DFT results

compound & symmetry & system & theory & remark & me* [m₀] & observed \\
\hline
Ga5ScN6 & R3 & lattice fixed to that of Ga5AlN6 & r2SCAN & - & 0.24 & - \\
Au2BiAsO8 & C2 & +1% uniaxial strain along [100] & PW91 & - & 1.45 & - \\
ZrCl4 & P2/c & uniaxial strain ε = -1% along [100] & PBE+D3(BJ) & doubtful & 3.17 & - \\
ordered Rb0.5Li0.5F & C2/c & - & PBEsol & - & 0.54 & - \\
Al2PSb & R3m & - & revPBE & doubtful: the differences between the cells may be largely numerical noise or rounding & 0.15 & - \\
antiferrodistortive SrTiO3 & - & -3.6% equibiaxial strain in (001) & PW91 & - & 0.73 & unstrained SrTiO3 (I4/mcm): electron mass 1.5 m_e (single crystal, quantum oscillations) \\
Na4AgCl5 & Immm & uniaxial strain ε = -0.5% along [010] & PBE & - & 0.45 & - \\
AgNbS3 & R3c & - & PBEsol & doubtful: the gap is so narrow that the bands may be inverted & 0.42 & - \\